Ba2SmTaO6 (R-3) | hybrid DFT (HSE06) (remark: 4f levels left out) | calculated VBM–CBM gap 5.10 eV
K3Y2V3O12 (Ia-3d) | DFT (r2SCAN) | average volume per atom 14.9 Å3/atom
Li2Sn5 (No. 127), wavelength: 633, thickness: 10 | r2SCAN+rVV10 | CIE 1976 a,b chroma 1 | solar-weighted absorptance of a planar surface 13 % | daylight transmittance at a film thickness of 10 nm 18 % | energy width of the hyperbolic regime 0.00 eV | ΔR between polarizations at 633 nm 6 points
Tl2SnF6 (No. 164) | DFT (r2SCAN) | static ε_r 21.5
Pb2Ta3S6 (No. 160) | a sum over the Fermi surface (r2SCAN on LDA's structure, without spin-orbit coupling) | resistivity–mean free path product along the least favorable axis 200.4 10⁻¹⁶ Ω m² | spin polarization of the current (negative for minority spin) 0.0 %
ZrCl3 (No. 193) | r2SCAN+rVV10 | average volume per atom 26.2 Å3/atom [lab value: ZrCl3 (C2/m): volume 40.84 Å³/atom (diffraction)]
NaBeSb (No. 194) | hybrid DFT (HSE06) | formation enthalpy -0.27 eV/atom
Ba2Mg3SiAs2 (No. 194) | r2SCAN+rVV10 with independent particles and HSE06's gap | high-frequency dielectric constant ε_∞ in the independent-particle approximation 10.82 | polarization anisotropy of the absorption onset 0.07 eV | linear absorption coefficient at a wavelength of 589 nm 22.69 per μm